Formula  Space group  Case  Functional  Remark  Result  expt.
alunite (KAl3(SO4)2(OH)6)  -  -  HSE  -  volume per atom 10 Å^3/atom  volume = 9.32 Å³/atom (diffraction)
TlTaS3  Pnma  on the r2SCAN structure  G0W0@r2SCAN  -  calculated E_gap 1.4 eV  optical gap = 0.78 eV (at an unstated temperature)
CdTe (cadmium(II) telluride)  -  -  optB86b-vdW  -  unit-cell parameter a 6.546 Å  a = 6.481 Å (zincblende, 300 K)
orthorhombic Li2GeO3 (lithium metagermanate)  Cmc2_1  -  r2SCANh  of the electrons alone, at long wavelengths  refr. index 1.67; n_max − n_min 0.0317  refractive index = 1.73 (orthorhombic, at 589 nm)
sapphire (aluminium oxide)  -  -  optB86b-vdW  -  compression modulus 240 GPa  bulk modulus = 252 GPa (sapphire, 298 K)
chalcopyrite lithium gallium ditelluride  -  -  GGA-PBE  -  ΔH_f -0.6 eV/atom  -
rock-salt caesium hydride  Fm-3m  -  optB88-vdW  -  second-order elastic constant C33 28.8 GPa; second-order elastic constant C44 5.0 GPa; second-order elastic constant C66 5.0 GPa  -
GdFe3(BO3)4  R32  -  revPBE  -  volume per atom 11 Å^3/atom  volume = 9.87 Å³/atom (297 K, diffraction)
monoclinic molybdenum(IV) oxide  P2_1/c  -  r2SCAN0  -  volume per atom 11 Å^3/atom  volume = 10.83 Å³/atom (diffraction)
beryl (Be3Al2Si6O18)  -  -  B3LYP  -  unit-cell parameter a 9.256 Å; cell length c 9.221 Å  a = 9.21, c = 9.17 Å (beryl, emerald variety)
cubic potassium niobium oxide  -  -  r2SCAN+D4  -  unit-cell parameter a 3.990 Å  a = 4.018 Å (cubic perovskite)
B2 ScIr  -  -  BLYP  -  magnetic moment per atom 0.0 Bohr magnetons per atom  -